Simulation summary

When Ba₆Al₄(B₆O₁₃)(B₆O₁₄)(BO₃)₂ (space group #2) is calculated with PBEsol, the formation energy per atom is -2.81 eV/atom.
We ran r2SCAN on cassiterite (stannic oxide) and found that its cohesive energy (Ec) is 4.85 eV/atom. Experiment gives SnO2 (P42/mnm) a cohesive energy of 1381.1 kJ/mol, or 4.7714 eV per atom (enthalpy of atomisation at 298.15 K).
When Na2SrGeS4 (space group R3c) is calculated with PBE, the V/N is 24.1 Å³ per atom. Experimentally, Na2SrGeS4 (R3c) has a volume of 23.15 Å³/atom (296 K, diffraction).
When B2 YIr (space group Pm-3m) is calculated with HSEsol, the formation energy per atom is -0.89 eV/atom. Experiment gives it a formation enthalpy of -0.683 eV/atom (powder, direct synthesis calorimetry at 1473 K).
We ran HSE06+D3 on α-zirconium and found that its G (polycrystalline average) is 53.8 GPa, its E_iso is 138 GPa, its isotropic Poisson's ratio is 0.283, its elastic stiffness constant C11 is 183 GPa, its elastic stiffness constant C12 is 64.8 GPa and its elastic stiffness constant C13 is 66.1 GPa. Experimentally, it has a shear modulus of 34.54 GPa (298 K, average of experimental values), a Young's modulus of 94 GPa, a Poisson's ratio of 0.34 (polycrystal, crystal bar), a C11 of 143.4 GPa (single crystal, ultrasonic), a C12 of 73 GPa (hexagonal, single crystal, 298 K) and a C13 of 65 GPa.
When spessartine (Mn₃Al₂Si₃O₁₂) is calculated with vdW-DF-cx, the elastic stiffness constant C33 is 286 GPa, the elastic stiffness constant C44 is 81.5 GPa and the elastic stiffness constant C66 is 81.5 GPa. In the lab, Mn3Al2Si3O12 (Ia-3d) shows a C44 of 95.2 GPa (spessartite, garnet, single crystal, 298 K, 95 mol% spessartite).
We ran HSE06 on MnP-type PdGe (space group Pnma) and found that its V/N is 16.0 Å³ per atom. In experiments on it, the volume is 15.75 Å³/atom (diffraction).
We ran HSE06+D3 on Zr2Co (space group I4/mcm) (remark: in its own antiferromagnetic order) and found that its total magnetic moment per atom is 0.00 μ_B/atom.